First-principles data

Compound	Space group	Case	Functional	Result	experiment
SnO (stannous oxide)	Pmn2_1, no. 31	+5.4% shear strain between [001] and [010]	HSEsol	calculated minimum direct band gap 2.683 eV	unstrained SnO (P4/nmm): smallest direct gap = 2.27 eV
lutetium tantalum selenide LuTaSe4	P2/c, no. 13	at 0.5 GPa	DFT-r2SCAN	calculated minimum direct band gap 0.852 eV	-
Ag2Sc2Te3Se	Pc, no. 7	on the lattice of Ag2In2Te3Se	DFT-PBEsol	calculated minimum direct band gap 1.624 eV	-
Zr3TiO8	P-43m	at 5 GPa	evGW@r2SCAN	calculated minimum direct band gap 6.231 eV	-
HfTe2 (hafnium(IV) telluride)	I-42d, no. 122	on the lattice of GeTe2	DFT-HSE06	calculated minimum direct band gap 1.431 eV	-
BiTaO4 (bismuth orthotantalate)	I4_1/amd, no. 141	-	AM05	calculated minimum direct band gap 3.384 eV	BiTaO4 (P-1): band gap = 2.77 eV (powder, UV-visible diffuse reflectance)
B7N2P2As3	Cm, no. 8	-	DFT (LDA)	calculated minimum direct band gap 1.064 eV	-
Ca2HgO2I2	C2/m, no. 12	on the lattice of Ca2HgO2Br2	DD-RSH-CAM	calculated minimum direct band gap 4.497 eV	-
C26H10F4S4	P2_1/c, no. 14	at 1.5 GPa	HSE06+D3(BJ)	calculated minimum direct band gap 2.778 eV	-
chalcopyrite copper aluminum sulfide	I-42d, no. 122	+2% biaxial strain in the (110) plane	DD-PBE0	calculated minimum direct band gap 2.879 eV; median optical excitation energy 7.568 eV	unstrained CuAlS2 (I-42d): band gap = 3.45 eV
C2H12In2N2	P2_1/c, no. 14	-	HSE06+D3(BJ)	calculated minimum direct band gap 5.227 eV	-
KScHfTiO6	F-43m, no. 216	-	GW (G₀W₀@PBE)	calculated minimum direct band gap 2.374 eV	-